First-principles data

monoclinic Mo5 N6 Zr1 (space group C2/m, No. 12) (+1.6% biaxial strain in the (001) plane) was studied in r²SCAN, where its cell volume per atom equals 11 Å³/atom.
Within r²SCAN, B2 YRh is found to have a cell volume per atom of 20 Å³/atom. As measured, it has a volume of 19.77 Å³/atom (diffraction).
Within MACE-MPA-0 (machine-learned potential), In2GaAlAs4 (space group P-42m) is found to have a cell volume per atom of 27 Å³/atom.
Within vdW-DF-C09, rhombohedral Ag1 P2 V1 (space group R-3m, No. 166) is found to have a cell volume per atom of 15 Å³/atom.